WMoS3Te [P3m1] (-3% biaxial strain in the (0001) plane) was studied in LDA, where its atomic volume equals 17.7 Å3/atom. Fe2PtPd3Ni2 [Amm2] was studied in EAM (force field), where its B_0 equals 164 GPa. the molybdenum aluminum carbide Mo₄AlC₃ [No. 194] was studied in LDA, where its D(E) averaged from about 0.4 eV below to about 0.4 eV above E_F equals 0.678 states/eV per atom. Within r2SCAN+rVV10, AlBN₂ [No. 8] (remark: doubtful) is found to have a hole eff. mass (directional harmonic avg.) of 0.943 mₑ. Within r2SCAN+D3(BJ), Mo3NbS8 [P-6m2] is found to have a density ρ of 4.844 g/cm³, an average nearest-neighbor distance ⟨d_NN⟩ of 2.417 angstrom, a cell length a of 3.209 angstrom, a lattice parameter c of 24.49 angstrom and an average Nb-site bond length (6 nearest neighbors) of 2.442 angstrom. LiZnP [F-43m] (+2.25% uniaxial strain along [110]) was studied in GW (G0W0@PBE), where its theoretical E_g (direct) equals 2.279 eV. Sr2CrZn4Ge [Cmcm] was studied in PBE, where its maximum site-projected spin moment equals 3.630 Bohr magnetons. Within PBE+D3(BJ), ordered W₀.₇₅Mo₀.₂₅Se₂ [No. 44] ((010) biaxial strain, ε = -1.5%) is found to have a theoretical energy gap of 0.85 eV. Within LDA, TaVF [Cm] (+3% biaxial strain in the (001) plane) is found to have a D(E) averaged from about 0.2 eV below to about 0.2 eV above E_F of 0.655 states/eV per atom, an average v_F of 3.269 10⁵ m/s, a ΔE vs. the undeformed cell of 17.53 meV per atom and a direction-averaged in-plane stress σ_ip (positive for tension) of 7.121 GPa. Within rVV10+U, the copper thallium oxide CuTlO₂ [No. 166] is found to have an average v_F of 2.029 10⁵ m/s. Within r2SCAN, In₆As₅N [No. 157] ((0001) biaxial strain, ε = +2.4%) is found to have a cell length a of 7.401 angstrom, a lattice parameter c of 6.761 angstrom, a density ρ of 5.579 g/cm³, an average nearest-neighbor distance ⟨d_NN⟩ of 2.467 angstrom, a shortest center-to-vertex distance in the N coordination polyhedron of 2.204 angstrom and a maximum first-shell bond length around nitrogen of 2.244 angstrom. ordered Zr₀.₂₅Ti₀.₇₅O₂ [No. 115] was studied in PBEsol, where its atomic volume equals 12.1 Å3/atom. Within MACE-MPA-0 (machine-learned potential), the tin cadmium selenide SnCdSe₂ [No. 123] is found to have an E_form of -0.46 eV per atom. rhombohedral In₂O₃ ((0001) biaxial strain, ε = +1%) was studied in PBE, where its theoretical energy gap equals 0.84 eV. Experiment gives unstrained In2O3 (corundum (α), R-3c) an optical gap of 3.7 eV. Within PBE, the sodium bismuth telluride NaBiTe₂ [No. 123] (remark: doubtful: it includes the strain energy of another functional's geometry) is found to have an E_form of -0.42 eV per atom. Within MACE-MPA-0 (machine-learned potential), Ta₃CN₂ [No. 38] ((001) biaxial strain, ε = -1%) is found to have a ΔE vs. the undeformed cell of 2.389 meV per atom and a direction-averaged in-plane stress σ_ip (positive for tension) of -3.381 GPa. Within PBEsol, WGe2 [I4/mmm] (+1.5% uniaxial strain along [001], other dimensions held) is found to have a D(E) averaged from about 0.2 eV below to about 0.2 eV above E_F of 0.310 states/eV per atom, an average v_F of 4.782 10⁵ m/s, a ΔE vs. the undeformed cell of 3.642 meV per atom and a σ_uniaxial (tensile > 0) of 5.259 GPa. Within PBEsol, ordered Ga₀.₅Al₀.₅P [No. 115] ((110) biaxial strain, ε = +2.4%) is found to have a static ε_r of 11.9. Within PBEsol, TiGe2O6 [C222] (at 2.5 GPa) is found to have an atomic volume of 17.2 Å3/atom. Within r2SCAN, SrGeCO [No. 156] is found to have an atomic volume of 19.1 Å3/atom. Sc₃BSn [No. 221] was studied in MS2, where its atomic volume equals 20.2 Å3/atom. Experimentally, it has a volume of 19.10 Å³/atom (diffraction). Mo4SSe4Te3 [P3m1] was studied in PET-OMat-S+D3(BJ) (machine-learned potential), where its B_0 equals 56 GPa. Within revPBE, the calcium cobalt germanide CaCo₂Ge₂ [No. 139] (cell parameters taken from CaPd₂Ge₂) is found to have a magnetic moment per atom of 0.21 μB per atom. Within PBEsol, ordered SnZr₀.₅Ti₀.₅O₃ [No. 123] (8 GPa) is found to have a volume change of -4.064 %.